Benchmark for LuRu3C (Pm-3m)

Lattice constant a: measured: 4.106 Å (powder) | calculated: r²SCAN 4.106 Å